| compound | symmetry | case | functional | remark | result | experiment |
|---|---|---|---|---|---|---|
| ordered PdI₁.₅Br₀.₅ | P2₁ | - | r²SCAN | - | formation energy per atom -0.3 eV per atom | - |
| SnIn₂BeAs₂P₂ | Fmm2 | - | r²SCAN | - | formation energy per atom -0.3 eV per atom | - |
| calcium selenide | P6₃/mmc | temperature: 300 | Boltzmann equation in PET-MAD, on a structure that the potential relaxed and DFT didn't | - | off-diagonal fraction κ_OD/κ_L at 300 K (phonon Boltzmann transport, MLFF) 1.37 %; relative weight of the four-phonon channel in the scattering of phonons that carry heat, from MLIP-based Boltzmann transport at 300 K 9.6 %; κ-weighted median phonon MFP (MLIP, BTE, 300 K) 20.6 nm; aa component of the lattice thermal conductivity tensor at 300 K (phonon Boltzmann equation, ML interatomic potential) 6.86 W/m·K; bb component of the lattice thermal conductivity tensor at 300 K (BTE with MLIP force constants) 6.86 W/m·K; c-axis lattice thermal conductivity at 300 K from the Boltzmann transport equation with a machine-learned potential 8.52 W/m·K | - |
| Sm₃O₇P | C2/m | - | r²SCAN | - | G 48 GPa; elastic modulus 126 GPa | - |
| Re₂BaO₆ | Pbam | - | r²SCAN | - | net magnetic moment μ 0.0 μ_B/atom | - |
| MoLiN₂ | R3m | - | r²SCAN | the magnetic order is undecided | net magnetic moment μ 0.1 μ_B/atom | - |
| Zn3ZrSb8O17 | P1 | - | r2SCAN+rVV10 | - | formation energy per atom -1.7 eV per atom | - |
| Sr₂Li₂K₅Te₃ | P3̄m1 | - | r2SCAN+rVV10 | the magnetic order is undecided | maximum on-site magnetic moment 0.04 μB; saturation magnetisation μ_0M_s 0.01 T; abs((N_↑ − N_↓)/(N_↑ + N_↓)) at E_F 12 % | - |
| LaSnSe | P4/nmm | - | r²SCAN | - | intermediate-to-maximum principal plasma frequency ratio 1; α_sol (flat surface) 51 %; visible light transmittance of a film 10 nm thick 52 %; plasmonic figure of merit −ε′/ε″ at 633 nm 0.00; R at 633 nm 41 %; reflectance difference between polarizations at 633 nm 6 points | - |
| GeTe | P63mc | - | r2SCAN+D4 | - | net magnetic moment μ 0.0 μ_B/atom | - |
| UAgS₃ | Pnma | - | HSE06 | - | calculated bandgap 1.5 eV | - |
| Y₂CF₂ | P6₃mc | - | r²SCAN | - | compression modulus 106 GPa | - |
| Sr4Al7Si16 | P-43n | - | r²SCAN | - | formation energy per atom -0.2 eV per atom | - |
| Fe7Ga5Al19 | Pm | - | Boltzmann equation in r2SCAN | - | relative coherence contribution to the lattice thermal conductivity at 300 K (BTE, r2SCAN) 52.37 %; κ_L anisotropy (max/min) at 300 K from the r²SCAN phonon BTE 1.01; κ_lat along the lowest-conductivity axis (T = 300 K, BTE, r²SCAN) 1.27 W/m·K; r2SCAN BTE mode-averaged phonon linewidth normalized by frequency at 300 K 4.12 %; avg. lattice thermal conductivity (LTC) at 300 K with the r2SCAN meta-GGA 1.28 W/m·K | - |
| Zn3(PO4)2 | R-3m | - | PBEsol | - | volume per atom 10 Å^3/atom | Zn3(PO4)2 (C2/c): volume = 12.80 Å³/atom (diffraction) |
| Cu4B4TeSe7 | P1 | gap: HSE06, wavelength: 450, period: 100, width: 30, height: 150 | Meep, on r2SCAN with the gap of HSE06 | - | wire-grid polarizer extinction ratio at 450 nm 1.4 dB; wire-grid polarizer transmittance at 450 nm 97 % | - |
| gamma-lanthanum metaborate | - | - | r²SCAN | - | compression modulus 160 GPa | - |
| Sc₄Ca₃O₈ | P4₃32 | - | r²SCAN | - | lowest plasma energy E_p over electric-field directions 2.81 eV; intermediate-to-maximum principal plasma frequency ratio 1; α_sol (flat surface) 55 %; visible light transmittance of a film 10 nm thick 96 %; plasmonic figure of merit −ε′/ε″ at 633 nm 0.06; R at 633 nm 20 % | - |
| γ-copper pyrovanadate | - | - | HSE06, on the structure from r2SCAN+U | - | electronic part of the relative permittivity (ε_el) 4.41 | - |
| Rh₄Ga₂O₉ | P3̄c1 | - | HSE06 | - | formation energy per atom -1.2 eV per atom | - |
| YTlSe₂ | R3̄m | - | r2SCAN+rVV10 | - | volumetric mass density 6.54 g cm⁻³; energy relative to competing phases -58 meV per atom; crystal binding energy relative to isolated atoms 4.63 eV per atom | YTlSe2 (monoclinic): density = 6.34 g/cm³ (X-ray) |
| MoZnN₂ | P6₃/mmc | - | r²SCAN | - | volume per atom 10 Å^3/atom | - |
| NbZr₂O₂N₃ | Cmc2₁ | - | Meep, on r2SCAN with the gap of HSE06 | - | wire-grid polarizer extinction ratio at 248 nm 29.3 dB; wire-grid polarizer transmittance at 248 nm 46 % | - |
| Al₄Zn₃BeSb₄Te₄ | Pm | wavelength: 248 | HSE06 | - | n(248 nm, HSE06) 3.05; birefringence at 248 nm from the HSE06 band structure 0.108 | - |
| Al₁₂Zn₂CdNi₃ | P4/mmm | spin-orbit: if heavy | phonons alone in r2SCAN, at 300 K | - | phonon-limited electrical resistivity at 300 K (r2SCAN, including any spin-orbit correction) 7.59 μΩ·cm; electron mean free path λ at 300 K (r2SCAN, with any SOC correction) 18.0 nm | - |
| AgCuInGaTe4 | I-4 | - | r2SCAN+rVV10 | - | lattice thermal conductivity κ_a at 300 K from r2SCAN BTE calculations 3.67 W/m·K; lattice thermal cond. κ_latt ∥ b (T = 300 K, r2SCAN, Boltzmann eq.) 3.67 W/m·K; phonon thermal conductivity along the c axis at 300 K from r2SCAN Boltzmann transport calculations 3.35 W/m·K; Λ_50 at 300 K (phonon BTE, r2SCAN) 128.8 nm; κ_L (avg., isotopically pure, 300 K, r2SCAN-BTE) 3.59 W/m·K; relative weight of four-phonon processes in the scattering of heat-conducting phonons at 300 K (r2SCAN Boltzmann transport) 20.5 % | - |
| AgAlTeS | Cc | - | r2SCAN+rVV10 | - | compression modulus 59 GPa | - |
| Re₂TaB | Cmcm | - | r2SCAN, with independent particles | - | k_film(365 nm) 3.32; film refractive index at 365 nm 3.95 | - |
| molybdenum monoxide | P4₂/mmc | (100) face | r2SCAN+U | - | surface formation energy 1.2 J/m^2 | - |
| ordered Hg₀.₅Zn₀.₅Se | I4̄2d | - | strained cells' stresses (r2SCAN) | - | longitudinal modulus C_L as entered in AMSET 85 GPa | - |
| ZnAg₂SiO₄ | C222₁ | - | r2SCAN, averaged at 300 K, over all directions | - | average hole effective mass 4.00 m_e | - |
| Te₃Se₃ | R3̄ | (101̄1) face | r2SCAN+rVV10 | - | surface formation energy 0.2 J/m^2 | - |